Compound & Space group & lab value & Method & Result \\
\hline
Zr2TaAlC2 & P63/mmc & - & r2SCAN & theoretical VBM–CBM gap 0.00 eV \\
hexagonal Fe$_{3}$C & P6$_{3}$22 & Fe3C (cementite, Pnma): saturation moment per atom = 1.2 μB (291 K, average per Fe atom at 18 C) & r2SCAN & total magnetic moment per atom 1.75 μ_B/atom \\
orthorhombic CrO$_{2}$ & Pbca & CrO2 (rutile, P42/mnm): saturation magnetisation = 0.647 T (293 K) & r2SCAN & largest atom-resolved magnetic moment 1.81 μB; magnetization 0.79 T; lowest energy among non-FM spin configurations, referenced to FM 67 meV per magnetic atom \\
orthorhombic BiS$_{2}$ & Cmc2$_{1}$ & BiS2 (monoclinic high-pressure phase, C2/m): band gap = 1.1 eV (powder, UV-Vis-NIR spectroscopy) & HSE06 & theoretical VBM–CBM gap 1.66 eV \\